RhPdZnGa (space group F-43m); mBEEF; volume per atom 13.6 Å3/atom
Li<sub>2</sub>PbSe<sub>3</sub> (space group #44); SevenNet-0 (machine-learned potential) (remark: doubtful: it relaxed to a cell whose proportions differ from the given one's by over 8%); volume per atom 26.3 Å3/atom
Zr<sub>3</sub>BC<sub>3</sub> (space group #123); GGA-PBEsol; volume per atom 12.1 Å3/atom
Pt4Pd6LiCu (space group I4/mmm); GGA-PBEsol; volume per atom 14.1 Å3/atom
KInC<sub>2</sub>O<sub>6</sub> (space group #148); HISS; volume per atom 13.1 Å3/atom
MgAgSe<sub>2</sub>O<sub>6</sub> (space group #12); HSE; volume per atom 15.0 Å3/atom
BaMgAl (space group #139), under uniaxial strain of -1% in the [110] direction; HSE; volume per atom 32.0 Å3/atom
Mg2AgHg3 (space group R-3m); BEEF-vdW; volume per atom 24.5 Å3/atom
ScInGa<sub>2</sub>N<sub>4</sub> (space group #156), 3 GPa; PET-OMat-S (machine-learned potential); volume per atom 13.3 Å3/atom
SnPbTe<sub>2</sub> (space group #123); GGA-PBEsol; volume per atom 32.2 Å3/atom
BeO (space group F-43m); LDA; volume per atom 6.6 Å3/atom; vs experimental value: BeO (P63mc): volume 6.90 Å³/atom (diffraction)
BaPt<sub>4</sub>Cd (space group #216), biaxially strained by -1% in the (001) plane; HSE; volume per atom 19.3 Å3/atom